Simulation summary

At the r2SCAN level, Sc5Cu (C2/m) shows an average volume per atom of 22.4 Å3/atom.
According to r²SCAN+rVV10, La3Pd2Sb4 (C2/m) has an average volume per atom of 26.8 Å3/atom.
At the r²SCAN+rVV10 level, C7H6O3S (P21/c) shows an average volume per atom of 9.7 Å3/atom.
At the r²SCAN+U level, Na2NpF6 (P321) shows an average volume per atom of 12.5 Å3/atom.
According to r2SCAN, Y2Ir5InGa2 (P4/mbm) has an average volume per atom of 17.2 Å3/atom.
According to r2SCAN, Y4TeS3 (P63/mmc) has an average volume per atom of 23.0 Å3/atom.
According to r2SCAN, Ni4Zn3Ga (Pmma) has an average volume per atom of 11.7 Å3/atom.
According to r²SCAN+rVV10, Rb3Sb2OCl10 (I4/mmm) has an average volume per atom of 28.6 Å3/atom.
At the r²SCAN+rVV10 level, C5H10ErNO8 (P21) shows an average volume per atom of 8.8 Å3/atom. Experiment gives C5H10ErNO8 (P21) a volume of 9.14 Å³/atom (290 K, diffraction).
At the r2SCAN level, ScCoGa2 (Pnma) shows an average volume per atom of 15.3 Å3/atom.
At the r2SCAN level, honeycomb Na2IrO3 shows an average volume per atom of 11.3 Å3/atom.
According to r²SCAN+rVV10, Rb2K2ZnSb2 (R-3m) has an average volume per atom of 44.4 Å3/atom.